{"formula": "TiTaNb6", "sg": "Amm2", "xc": "r2SCAN", "Ti 3d electron count per atom (filled states)": 2.7, "DOS-weighted average of E − EF over occupied Ti 3d states [eV]": -1.28, "Ta 5d electron count per atom (filled states)": 4.0, "DOS-weighted average of E − EF over occupied Ta 5d states [eV]": -1.66, "Nb 4d electron count per atom (filled states)": 4.3, "DOS-weighted average of E − EF over occupied Nb 4d states [eV]": -1.65}
{"formula": "LiLa2AgO2S2", "sg": "P-4m2", "xc": "r2SCAN", "r2SCAN band gap before spin-orbit correction [eV]": 2.74}
{"formula": "Na2Zn(SeO4)2·2H2O", "sg": "P-1", "xc": "r2SCAN", "size of the Zn NMR quadrupolar coupling CQ [MHz]": 14.3, "highest nuclear quadrupole resonance frequency of zinc [MHz]": 4.14, "main component Vzz of the EFG tensor at Se [×10²¹ V/m²]": -3.16, "η of the EFG at Se": 0.30}
{"formula": "Ag6CoF12", "sg": "P-1", "xc": "r2SCAN+U", "elastic constant C44 [GPa]": 15.4, "elastic constant C55 [GPa]": 15.6, "elastic constant C66 [GPa]": 13.8, "elastic constant C14 [GPa]": 6.0, "elastic constant C15 [GPa]": 8.0, "elastic constant C16 [GPa]": 2.0}
{"formula": "Mo6Cr7", "sg": "R-3m", "xc": "r2SCAN", "4d-projected local density of states at the Fermi level per eV per molybdenum atom": 0.97, "3d-projected local density of states at the Fermi level per eV per chromium atom": 1.03}
{"formula": "NiRuSb6", "sg": "C2/m", "xc": "r2SCAN", "E_f [eV/atom]": -0.21}
{"formula": "Ti3VTe6", "sg": "R-3", "xc": "r2SCAN+rVV10", "K/G": 1.26, "longitudinal wave velocity [km s⁻¹]": 3.89, "transverse sound velocity [km s⁻¹]": 2.41, "average sound velocity [km s⁻¹]": 2.66, "Debye characteristic temperature [K]": 270, "κph,min [W m-1 K-1]": 0.56}
{"formula": "BaPdPtAu3", "sg": "P-6m2", "xc": "r2SCAN", "D(EF) [per eV per atom]": 0.27}
{"formula": "Li6PS5At", "sg": "Cc", "xc": "r2SCAN", "main component Vzz of the EFG tensor at P [×10²¹ V/m²]": 0.25, "η of the EFG at P": 0.64, "main component Vzz of the EFG tensor at At [×10²¹ V/m²]": -3.57, "η of the EFG at At": 0.82}
{"formula": "RbCa2PuCl8", "sg": "P2/m", "xc": "r2SCAN+rVV10", "V/N [Å³ per atom]": 30.2}
{"formula": "LiCu2Se2", "sg": "P-3m1", "xc": "r2SCAN", "unscreened Drude ħω_p [eV]": 3.05, "minimum Drude plasma frequency over polarization directions [eV]": 2.43, "lowest plasmon energy ħω_pl [eV]": 1.85, "extent of the optically clear region above the plasmon energy [eV]": 0.10, "solar absorptance of an opaque sample [%]": 61, "visible transmittance T_vis at a film thickness of 10 nm [%]": 86}
{"formula": "γ-aluminum trihydride", "expt.": "AlH3 (R-3c): optical gap = 3.72 eV (powder, UV-vis diffuse reflectance absorption edge)", "xc": "HSE06", "computed electronic band gap [eV]": 4.39}
{"formula": "Cs2SnGeBr6", "sg": "Fm-3m", "xc": "r2SCAN+rVV10", "Cs 5p electron count per atom (filled states)": 6.0, "Cs 5p-band center vs. VBM (occupied states) [eV]": -9.28, "Sn 5s electron count per atom (filled states)": 1.9, "Sn 5s-band center vs. VBM (occupied states) [eV]": -6.51, "Sn 5p electron count per atom (filled states)": 1.6, "Ge 4s electron count per atom (filled states)": 1.9}
{"formula": "ordered Au3In0.5Al1.5", "sg": "P2_1/m", "xc": "r2SCAN", "E_f [eV/atom]": -0.28}
{"formula": "VMo2Cr", "sg": "F-43m", "xc": "r2SCAN", "V/N [Å³ per atom]": 14.2}
{"formula": "TiPd3In2", "sg": "P4/mmm", "xc": "r2SCAN", "ρ × λ (worst axis) [×10⁻¹⁶ Ω m²]": 56.0}